At the PBEsol ΔSCF on r2SCAN+rVV10 geometries level, a surface Ru atom (bonded to 9 Ru, and to Mo of the adsorbate; level with the adsorbate-free surface's top heavy atom; one of 2 alike) beside the adsorbed product of the step MoO2Cl* → MoO2* + Cl* (earlier: MoO2Cl2 dissociates at its bond to Cl) on bare Ru(0001) (coverage 0.99 per nm²) (remark: its lab check passed, but had no case like this; the product may have lower forms) shows a Ru 3d5/2 binding energy (referenced to the Fermi level, calibrated to one measured line) of 279.63 eV and a Ru 3d5/2 CLS relative to the substrate component of -0.36 eV.
At the r2SCAN meta-GGA level, Li migration by the interstitial mechanism in WC [P-6m2] shows a Bader charge of Li in the lowest-energy configuration of 0.74 e, a Li magnetic moment in the lowest-energy configuration of 0.0 μB, a ΔV_rel (ground state) of 5.7 Å³, a d_min(Li-C) in the lowest-energy configuration of 1.76 angstrom and a d_min(Li-W) in the lowest-energy configuration of 2.26 angstrom.
At the ωB97X-D3(BJ) level, gaseous W(NH2)2⁻ (quartet, anion of: diamidotungsten) shows a Hirshfeld atomic charge of W of -0.34 e, a Hirshfeld fragment charge of each amide (NH2) ligand of -0.33 e, a Hirshfeld Nα − Nβ for the W atom of 2.90 and a Hirshfeld spin population per amido ligand of 0.05.
At the rev-vdW-DF2 level, Ta_6 cluster on 1L-WSe2 (lowest-energy structure found, unreacted with the surface) (remark: the same calculation in r2SCAN+rVV10 missed its lab check) shows a per-atom energy with the bulk metal as zero of 2.73 eV, an energy released per atom on forming the adsorbed cluster from free gas-phase atoms (positive if exothermic) of 5.53 eV and an energy required to break up into separate 3- and 3-atom clusters on the surface of 6.66 eV.
According to r2SCAN+rVV10, the reaction Mo(CO)6 → Mo(CO)5* + CO at a full inhibitor layer of acetic acid (bound by AcOH + OH* → C2H3O2* + H2O; 5.4 per nm²) on amorphous Al2O3 with 7.2 OH/nm² (surface cell area 1.11 nm²) (remark: a surface atom is drawn up, over an unknown barrier; an unconfirmed saddle; one patch of a glass that a learned potential made; the reference layer relaxed to a lower form; the slab has a lower form) has a reacting Mo···O separation at the transition state of 2.84 angstrom and a reacting Mo···C separation at the transition state of 2.73 angstrom.
According to r2SCAN+rVV10, HfO2 in the tetragonal P42/nmc structure with Dy replacing 18.8% of the cations, charge-balanced by vacancies on 4.69% of the O sites (no applied stress, one SQS realization with cell contents Hf26Dy6O61) (remark: not checked against measurements; the tetragonal cell is distorted, and is tetragonal only on average; nearer to cubic than to tetragonal) has a mean electronic dielectric constant of 4.61.
According to DD-PBE0, a-In-Ga-Zn-O (In:Ga:Zn = 1:2:1) containing an Cl_i defect (where the charge -1 state is a chloride ion with Cl bound to one Ga at 2.28 Å and one In at 2.57 Å, Fermi energy at the conduction band edge, relative to half a Cl2 molecule) (remark: a learned potential made the glass; not checked against measurements; one site in one model; includes a lasting rearrangement of the glass) has a charged-state formation energy (q = -1) of -2.31 eV.
At the r2SCAN-D4//ωB97X-D3(BJ) level, the gas-phase dissociation SiCl(OEt) → SiCl + OEt (remark: not checked against measurements; a structure keeps a stray imaginary mode) shows an energy required to break the bond at T = 0 K of 4.53 eV.
According to LAK on r2SCAN geometries, an O atom (bonded to 1 In and 1 Ga; 3.59 Å from the defect) at interstitial H (charge -1; as H on metal; nearest metals Zn at 1.7 Å, In at 1.9 Å, Zn at 3.0 Å, Ga at 3.3 Å and Ga at 3.5 Å) in amorphous InGaZnO4 with a low mass density of 5.53 g cm⁻³ (remark: such values missed their lab check; a learned potential made the glass; usually not the lowest form at this charge) has a ¹⁷O quadrupolar coupling constant C_Q of 4.37 MHz.
According to r2SCAN + T-matrix and Boltzmann transport, a Si atom occupying a P lattice site in cubic boron phosphide (q = -1, n_def = 1 × 10²⁰ cm⁻³, no scattering by free carriers) (remark: this method missed its lab check on dopants that give free carriers; the change in the bonds probably reaches beyond the atoms calculated) has an average rate of phonon scattering by defects at 1.5 THz from bond-stiffness changes alone of 0.0013 ns⁻¹, an average rate of phonon scattering by defects at 2 THz from bond-stiffness changes alone of 0.0040 ns⁻¹, an average rate of phonon scattering by defects at 3 THz from bond-stiffness changes alone of 0.021 ns⁻¹, an average rate of phonon scattering by defects at 4 THz from bond-stiffness changes alone of 0.076 ns⁻¹, an average rate of phonon scattering by defects at 6 THz from bond-stiffness changes alone of 0.93 ns⁻¹ and an average rate of phonon scattering by defects at 8 THz from bond-stiffness changes alone of 8.2 ns⁻¹.
According to ωB97M-V//ωB97X-D3(BJ), gaseous WOCl4(SMe2) (name: tetrachloro(dimethyl sulfide)oxotungsten) (remark: not checked against measurements) has a vertical IE of 9.73 eV and a vertical electron affinity of 3.28 eV.
According to r2SCAN+rVV10, the clean (2×2) adatom-reconstructed Si(111) surface, with rest atoms, after uptake of 1.3 H atoms/nm² (1.53 nm² supercell) (remark: from a provisional projection) has an ICOHP_avg,before of retained Si–Si back bonds for surface Si that ends up bonded to 1 added H of -5.51 eV and a post-modification mean ICOHP of surviving Si-Si back bonds at surface Si bonded to 1 added H of -5.65 eV.
According to r2SCAN+rVV10, wurtzite AlN containing 33.3 at.% yttrium relative to total cations (film orientation (0001), +2% biaxial strain, single quasi-random Al32Y16N48 supercell, mono-domain) (remark: not checked against measurements) has a stiffness matrix element C11 of 241 GPa, a stiffness matrix element C12 of 120 GPa, a stiffness matrix element C13 of 114 GPa, a stiffness matrix element C33 of 209 GPa and a stiffness matrix element C44 of 89 GPa.
At the r2SCAN+rVV10 level, wurtzite Al0.75Sc0.25N containing 8.33 at.% boron relative to total cations (film orientation (0001), +2% biaxial strain, single quasi-random Al32Sc12B4N48 supercell, mono-domain) (remark: not checked against measurements) shows a stiffness matrix element C11 of 283 GPa, a stiffness matrix element C12 of 124 GPa, a stiffness matrix element C13 of 118 GPa, a stiffness matrix element C33 of 198 GPa and a stiffness matrix element C44 of 113 GPa.
At the r2SCAN+rVV10 level, chlorine atom bound to the bare palladium(111) surface (θ = 0.95 nm⁻²) shows a shortest bond length between an Cl atom of the adsorbate and an Pd atom of the surface of 2.42 angstrom.
At the r2SCAN meta-GGA level, an N dangling bond bonded to two Si and one Al, close to the interface of Si3N4 on polar Al0.25Ga0.75N faces (1.2 Å into the amorphous Si3N4 from interface 1, the metal face, (0001), of Al0.25Ga0.75N against Si3N4, total charge 0, reaction: N• + H2 → N-H + H) (remark: one path at one site in one model; the released atom ends up bonded, not free; an end point may not be fully relaxed; the start is hardly a minimum; not checked against measurements) shows a forward energy barrier of 0.01 eV and a reaction energy, ΔE of -0.57 eV.
At the r2SCAN+rVV10//rev-vdW-DF2 level, CH3O adsorbed on Mo(111) (remark: the same calculation in rev-vdW-DF2 missed its lab check) shows an E_form (ref. CH4(g), H2O(g), H2(g)) of -0.33 eV.
At the transition-state theory on r2SCAN+rVV10 level, the reaction Mo(CO)5* + H2 → Mo(CO)4(H2)* + CO on amorphous SiO2 (4.1 OH/nm²) after the reaction Mo(CO)6 → Mo(CO)5* + CO (cell footprint 1.45 nm², gas pressure set to 10 Pa) (remark: not checked against measurements; a higher saddle may lie on the way; an unconfirmed saddle; from a constrained structure, not a true saddle; one patch of a glass that a learned potential made; the slab has a lower form) shows a log10 of the net rate per site in s⁻¹ at 150 °C, ignoring competing reactions of -10.0, a log10 of the net rate per site in s⁻¹ at 250 °C, ignoring competing reactions of -7.4, a log10 of the net rate per site in s⁻¹ at 350 °C, ignoring competing reactions of -5.6 and a log10 of the net rate per site in s⁻¹ at 450 °C, ignoring competing reactions of -4.3.
According to r2SCAN ΔSCF on r2SCAN+rVV10 geometries, a surface Al atom (bonded to 6 Ni and 2 Al, and to F and C of the adsorbate; 0.5 Å above the adsorbate-free surface's top heavy atom) beside reacted CF (split into C (on Al and Ni) and F (on Al)) on bare NiAl(110) surface (θ = 1.08 nm⁻²) (remark: its lab check passed, but had no case like this; other products may be lower) has an Al 2p3/2 CLS relative to the substrate component of 0.41 eV, an initial-state contribution to the substrate-referenced aluminum 2p3/2 binding-energy shift of 0.15 eV and a relaxation contribution to the Al 2p3/2 chemical shift with respect to the substrate peak of 0.26 eV.
At the ωB97M(2)//PBE0-D3(BJ) level, the gas-phase reaction PbH2 → Pb + H2 (remark: not checked against measurements; spin-orbit coupling is treated only roughly) shows a reaction enthalpy at 298 K of -46.4 kJ/mol.
At the DFT (PBEsol) level, LiPt7 [Fm-3m] shows an a-axis lattice constant of 7.7536 angstrom. When it is measured, a = 7.725 Å (diffraction).
According to rev-vdW-DF2, the (10-11) surface of WAl5 [P6322] (outer planes as cut: Al/W/Al/Al at depths of 0.0/0.3/0.6/1.0 Å) (remark: not checked against measurements) has a surface energy (at mid-range chemical potentials) of 2.11 J m-2, a surface energy (Al-poor limit) of 2.12 J m-2 and a surface energy (Al-rich limit) of 2.10 J m-2.
According to PBE0-D3(BJ), the gas-phase reaction RhHI2 → RhI + HI (remark: not checked against measurements; a ground state's spin is unsure; spin-orbit coupling is treated only roughly) has a reaction enthalpy at 298 K of 151.8 kJ/mol and a reaction entropy change at 298 K, 1 bar of 131 J/(mol K).
At the PBE0-D3(BJ)/SMD//B3LYP-D4 with no outer waters and a literature proton hydration energy level, the aqueous half-reaction [Cu(CO3)(H2O)4] + e⁻ ⇌ [Cu(CO3)(H2O)2]⁻ + 2 H2O (ligand, in any protonation state: carbonate) (remark: the same calculation in ωB97M-V/SMD missed its lab check; the method's mean absolute error on like measurements is 0.38 V) shows a standard electrode potential vs SHE of -0.03 V.